formula & symmetry & case & functional & remark & result & experiment \\
\hline
AuBr$_6$Cs$_2$P & P4/mmm & - & PBEsol+D3(BJ) & doubtful: the k-mesh, or the interpolation on it, may be too coarse & mean density of states in a window of roughly ±0.2 eV centred on E$_F$ 0.142 states/eV per atom & - \\
ordered Ba$_{0.5}$Sr$_{0.5}$ZrO$_3$ & P4/mmm & +1.5% (001) biaxial strain & PBE0@PBE & - & theoretical E$_{gap}$ 5.66 eV & - \\
O3-CoNaO$_2$ & - & +3% uniaxial strain parallel to [1-100] & PBEsol & - & conduction-band effective mass 1.10 m_e & - \\
Pb2SnNb3O9 & P-3m1 & +1.6% biaxial strain in the (0001) plane & r2SCAN & - & unit-cell edge length a 5.840 Å; c 6.810 Å; ρ$_{calc}$ 7.891 g cm⁻³; average distance from each atom to its closest neighbor 2.188 Å; minimum distance from Sn to its nearest neighbors 2.826 Å; distance from Sn to its farthest first-shell neighbor 2.920 Å & - \\
OPb$_6$ & P-31c & - & MACE-MPA-0 (machine-learned potential) & - & volume 27.8 Å^3/atom & - \\
ordered Sn$_{1.5}$Ge$_{0.5}$C & Imm2 & - & optB88-vdW & - & formation enthalpy 0.68 eV atom⁻¹ & - \\
PdSe$_2$ & Pbca & - & rev-vdW-DF2 & - & volume 20.1 Å^3/atom & volume 21.20 Å³/atom (diffraction) \\
L12 Ni$_3$Pt & - & using the PtCu$_3$ cell parameters & PW91 & - & net magnetization 0.64 μB/atom & unstrained Ni3Pt (Cu3Au type (L1_2), ordered, Pm-3m): saturation moment per atom 0.38 μB (annealed, ordered; extrapolated to 0 K) \\
Cu$_5$W & P6$_3$22 & - & r2SCAN & - & volume 12.4 Å^3/atom & - \\
ordered Si$_{0.5}$Ge$_{0.5}$ & Cm & - & PET-OMAD-S (machine-learned potential) & - & formation enthalpy 0.01 eV atom⁻¹ & - \\
Cl$_4$GePb & R-3m & - & PBE & - & formation enthalpy -0.92 eV atom⁻¹ & - \\
In2Ga2AlN5 & C222 & - & PBE & doubtful & m$_h$* (harmonic average over directions) 0.275 m_e & - \\
ordered Cs$_{0.25}$Rb$_{0.75}$Au & P4/mmm & P4/mmm atomic arrangement with 33% mixed pairs & r2SCAN & - & ρ$_{calc}$ 6.853 g cm⁻³; average distance from each atom to its closest neighbor 3.552 Å & - \\
GaAlN2 & P3m1 & -2.4% biaxial strain in the (0001) plane & revPBE & without LO-TO splitting & highest phonon wavenumber at q = 0 (without LO–TO splitting) 711 cm-1 & - \\
Cu2InAlO4 & P-3m1 & +3.6% uniaxial strain along [1-100] & r2SCAN & - & volume 12.0 Å^3/atom & - \\
In2GaAlO6 & R3 & - & PBE & - & volume 11.0 Å^3/atom & - \\